{"formula": "PrCo6Cu3Cd2", "sg": "P6_3/mmc", "xc": "GGA-PBE", "lattice parameter a [Å]": 4.947, "lattice parameter c [Å]": 16.45}
{"formula": "germanium carbide", "sg": "P6_3/mmc", "xc": "PBE+D3(BJ)", "lattice parameter a [Å]": 3.225, "lattice parameter c [Å]": 7.817, "crystal density [g/cm3]": 3.991, "mean nearest-neighbour (NN) spacing [Å]": 1.862, "closest interatomic contact involving germanium [Å]": 1.862}
{"formula": "AuCuAl4", "sg": "I422", "xc": "GGA-PBEsol", "lattice parameter a [Å]": 6.153, "lattice parameter c [Å]": 5.067, "crystal density [g/cm3]": 6.379, "mean nearest-neighbour (NN) spacing [Å]": 2.614, "shortest Al–neighbor distance in the first coordination shell [Å]": 2.655, "d_max from Al to its first coordination shell [Å]": 2.662}
{"formula": "Cu2InGaO4", "sg": "P-3m1", "case": "-1.2% biaxial strain in the (0001) plane", "xc": "GGA-PBE", "lattice parameter a [Å]": 3.148, "lattice parameter c [Å]": 11.72, "crystal density [g/cm3]": 6.202, "mean nearest-neighbour (NN) spacing [Å]": 1.921, "shortest Ga–neighbor distance in the first coordination shell [Å]": 2.061, "d_max from Ga to its first coordination shell [Å]": 2.061}
{"formula": "W3MoO12", "sg": "P4", "case": "-2% uniaxial strain along [001]", "xc": "GGA-PBE", "lattice parameter a [Å]": 5.327, "lattice parameter c [Å]": 7.889, "crystal density [g/cm3]": 6.226, "mean nearest-neighbour (NN) spacing [Å]": 1.836, "shortest Mo–neighbor distance in the first coordination shell [Å]": 1.737, "d_max from Mo to its first coordination shell [Å]": 1.908}
{"formula": "AuSn2Sb2", "sg": "C222", "case": "ε_[100] = -1.5%, uniaxial", "xc": "r²SCAN", "lattice parameter a [Å]": 6.314, "lattice constant b [Å]": 12.46, "lattice parameter c [Å]": 6.690, "crystal density [g/cm3]": 8.559, "mean nearest-neighbour (NN) spacing [Å]": 2.826, "shortest Sb–neighbor distance in the first coordination shell [Å]": 2.826}
{"formula": "PdNiGeSi", "sg": "Pmc21", "case": "+2.4% uniaxial strain along [100]", "xc": "DFT-LDA", "lattice parameter a [Å]": 3.498, "lattice constant b [Å]": 5.840, "lattice parameter c [Å]": 5.341, "crystal density [g/cm3]": 8.091, "mean nearest-neighbour (NN) spacing [Å]": 2.336, "shortest Si–neighbor distance in the first coordination shell [Å]": 2.322}
{"formula": "rock-salt hafnium(IV) carbide", "sg": "Fm-3m", "xc": "GGA-PBEsol", "lattice parameter a [Å]": 4.605, "crystal density [g/cm3]": 12.96, "mean nearest-neighbour (NN) spacing [Å]": 2.302, "shortest Hf–neighbor distance in the first coordination shell [Å]": 2.302, "d_max from Hf to its first coordination shell [Å]": 2.302, "experiment": "a = 4.638 Å (fcc), density = 12.7 g/cm³ (face-centred cubic, theoretical density)"}
{"formula": "CdZnO2", "sg": "Cm", "xc": "r²SCAN", "lattice parameter a [Å]": 12.50, "lattice constant b [Å]": 3.401, "lattice parameter c [Å]": 8.179, "crystal density [g/cm3]": 6.210, "mean nearest-neighbour (NN) spacing [Å]": 2.027, "angle between the a and c axes of the conventional cell [deg]": 104.4}
{"formula": "AuSb2GaTe5", "sg": "P-3m1", "xc": "rVV10", "lattice parameter a [Å]": 4.327, "lattice parameter c [Å]": 33.68, "crystal density [g/cm3]": 6.982, "mean nearest-neighbour (NN) spacing [Å]": 3.014, "shortest Te–neighbor distance in the first coordination shell [Å]": 2.922, "d_max from Te to its first coordination shell [Å]": 3.237}
{"formula": "Y2CoAgBi2", "sg": "R3m", "case": "-1% biaxial strain in the (0001) plane", "xc": "GGA-PBEsol", "lattice parameter a [Å]": 4.598, "lattice parameter c [Å]": 22.88, "crystal density [g/cm3]": 9.068, "mean nearest-neighbour (NN) spacing [Å]": 2.736, "shortest Ag–neighbor distance in the first coordination shell [Å]": 2.878, "d_max from Ag to its first coordination shell [Å]": 2.990}
{"formula": "cubic potassium trifluoromanganate", "xc": "GGA-PBEsol", "lattice parameter a [Å]": 4.182, "crystal density [g/cm3]": 3.428, "mean nearest-neighbour (NN) spacing [Å]": 2.264, "shortest K–neighbor distance in the first coordination shell [Å]": 2.957, "d_max from K to its first coordination shell [Å]": 2.957, "experiment": "a = 4.19 Å (perovskite, cubic or pseudocubic perovskite cell), density = 3.42 g/cm³ (perovskite)"}
{"formula": "PbSnSe2", "sg": "R-3m", "case": "at a pressure of 4 GPa", "xc": "GGA-PBEsol", "lattice parameter a [Å]": 4.170, "lattice parameter c [Å]": 20.45, "crystal density [g/cm3]": 7.827, "mean nearest-neighbour (NN) spacing [Å]": 2.933, "shortest Pb–neighbor distance in the first coordination shell [Å]": 2.985, "d_max from Pb to its first coordination shell [Å]": 2.985}
{"formula": "LaIr3GeSi", "sg": "P6/mmm", "xc": "GGA-PBEsol", "lattice parameter a [Å]": 5.600, "lattice parameter c [Å]": 7.511, "crystal density [g/cm3]": 13.29, "mean nearest-neighbour (NN) spacing [Å]": 2.580}
{"formula": "CrFe4", "sg": "C2/m", "case": "ε_[001] = +2.4%, uniaxial", "xc": "GGA-PBEsol", "remark": "doubtful", "lattice parameter a [Å]": 11.50, "lattice constant b [Å]": 3.934, "lattice parameter c [Å]": 2.477, "crystal density [g/cm3]": 8.247, "mean nearest-neighbour (NN) spacing [Å]": 2.415, "shortest Cr–neighbor distance in the first coordination shell [Å]": 2.417}
{"formula": "zinc monosulfide", "sg": "P6_3mc", "case": "at a pressure of 12 GPa", "xc": "GGA-PBEsol", "lattice parameter a [Å]": 3.637, "lattice parameter c [Å]": 11.95, "crystal density [g/cm3]": 4.731, "mean nearest-neighbour (NN) spacing [Å]": 2.230, "experiment": "ZnS (4H, P63mc) at ambient pressure: a = 3.81, c = 12.46 Å; ZnS (wurtzite, P63mc) at ambient pressure: density = 4.1 g/cm³ (synthetic)"}
{"formula": "NbMo2", "sg": "I4/mmm", "xc": "GGA-PBE", "lattice parameter a [Å]": 3.199, "lattice parameter c [Å]": 9.634, "crystal density [g/cm3]": 9.593, "mean nearest-neighbour (NN) spacing [Å]": 2.755}
{"formula": "Ce2TiO6", "sg": "P-3m1", "xc": "GGA-PBEsol", "lattice parameter a [Å]": 3.754, "lattice parameter c [Å]": 8.688, "crystal density [g/cm3]": 6.641, "mean nearest-neighbour (NN) spacing [Å]": 2.158}
{"formula": "KBiZr2O6", "sg": "Pmm2", "case": "ε_[010] = +1.2%, uniaxial", "xc": "GGA-PBE", "lattice parameter a [Å]": 4.133, "lattice constant b [Å]": 8.516, "lattice parameter c [Å]": 4.231, "crystal density [g/cm3]": 5.871, "mean nearest-neighbour (NN) spacing [Å]": 2.162, "shortest Zr–neighbor distance in the first coordination shell [Å]": 1.987}
{"formula": "WMoTe4", "sg": "P-6m2", "case": "-1.6% uniaxial strain along [1-100]", "xc": "rVV10", "lattice parameter a [Å]": 3.558, "lattice parameter c [Å]": 14.29, "crystal density [g/cm3]": 8.294, "mean nearest-neighbour (NN) spacing [Å]": 2.755, "shortest W–neighbor distance in the first coordination shell [Å]": 2.757, "d_max from W to its first coordination shell [Å]": 2.769}
{"formula": "KLaCo2O6", "sg": "P4/mmm", "xc": "GGA-PBEsol", "lattice parameter a [Å]": 5.381, "lattice parameter c [Å]": 3.722, "crystal density [g/cm3]": 6.036, "mean nearest-neighbour (NN) spacing [Å]": 2.033}
{"formula": "In2GaAlN4", "sg": "P3m1", "case": "-1.6% biaxial strain in the (0001) plane", "xc": "GGA-PBEsol", "lattice parameter a [Å]": 3.279, "lattice parameter c [Å]": 22.10, "crystal density [g/cm3]": 6.173, "mean nearest-neighbour (NN) spacing [Å]": 1.971, "shortest Ga–neighbor distance in the first coordination shell [Å]": 1.915, "d_max from Ga to its first coordination shell [Å]": 1.995}
{"formula": "calcium boride", "sg": "Pm-3m", "xc": "GGA-PBEsol", "lattice parameter a [Å]": 4.129, "crystal density [g/cm3]": 2.475, "mean nearest-neighbour (NN) spacing [Å]": 1.861, "experiment": "a = 4.15 Å (CaB6 type (D21)), density = 2.43 g/cm³ (D2_1)"}
{"formula": "Sc2Ge2Te5", "sg": "P-3m1", "case": "+2% biaxial strain parallel to (0001)", "xc": "rev-vdW-DF2", "lattice parameter a [Å]": 4.253, "lattice parameter c [Å]": 16.82, "crystal density [g/cm3]": 5.505, "mean nearest-neighbour (NN) spacing [Å]": 2.936, "shortest Te–neighbor distance in the first coordination shell [Å]": 2.858, "d_max from Te to its first coordination shell [Å]": 3.087}
{"formula": "Ni6MgAlC2", "sg": "P4/mmm", "case": "at a pressure of 5 GPa", "xc": "GGA-PBE", "lattice parameter a [Å]": 3.759, "lattice parameter c [Å]": 7.545, "crystal density [g/cm3]": 6.658, "mean nearest-neighbour (NN) spacing [Å]": 2.025, "shortest Al–neighbor distance in the first coordination shell [Å]": 2.565, "d_max from Al to its first coordination shell [Å]": 2.658}
{"formula": "Li4In2GaBi", "sg": "R-3m", "xc": "GGA-PBEsol", "lattice parameter a [Å]": 4.724, "lattice parameter c [Å]": 23.61, "crystal density [g/cm3]": 5.854, "mean nearest-neighbour (NN) spacing [Å]": 2.819}
{"formula": "rhombohedral potassium metaniobate", "sg": "R3m", "xc": "GGA-PBE", "lattice parameter a [Å]": 5.735, "lattice parameter c [Å]": 7.060, "crystal density [g/cm3]": 4.459, "mean nearest-neighbour (NN) spacing [Å]": 2.071, "experiment": "KNbO3 (orthorhombic, Amm2): density = 4.621 g/cm³ (single crystal)"}
{"formula": "V2Mn3Ga3", "sg": "P6_3/mcm", "xc": "GGA-PBE", "lattice parameter a [Å]": 7.376, "lattice parameter c [Å]": 4.975}
{"formula": "LiCu3Al4O8", "sg": "C2", "xc": "GGA-PBEsol", "lattice parameter a [Å]": 7.450, "lattice constant b [Å]": 7.562, "lattice parameter c [Å]": 6.394, "crystal density [g/cm3]": 3.997, "mean nearest-neighbour (NN) spacing [Å]": 1.804, "angle between the a and c axes of the conventional cell [deg]": 90.09}
{"formula": "ordered WGe0.5Si1.5", "sg": "Pm", "case": "ε_[001] = -1.5%, uniaxial", "xc": "r²SCAN", "lattice parameter a [Å]": 4.574, "lattice constant b [Å]": 4.595, "lattice parameter c [Å]": 7.815, "crystal density [g/cm3]": 10.61, "mean nearest-neighbour (NN) spacing [Å]": 2.572, "shortest Si–neighbor distance in the first coordination shell [Å]": 2.542}
{"formula": "hcp metallic silver", "sg": "P6_3/mmc", "xc": "r²SCAN", "lattice parameter a [Å]": 2.910, "lattice parameter c [Å]": 4.734, "crystal density [g/cm3]": 10.32, "mean nearest-neighbour (NN) spacing [Å]": 2.903, "experiment": "a = 2.93, c = 4.79 Å (diffraction); Ag (Fm-3m): density = 10490 kg/m³ (>99% pure)"}
{"formula": "Li5V4O8", "sg": "F-43m", "xc": "GGA-PBE", "remark": "not the ground state", "lattice parameter a [Å]": 8.431, "crystal density [g/cm3]": 4.062, "mean nearest-neighbour (NN) spacing [Å]": 1.978}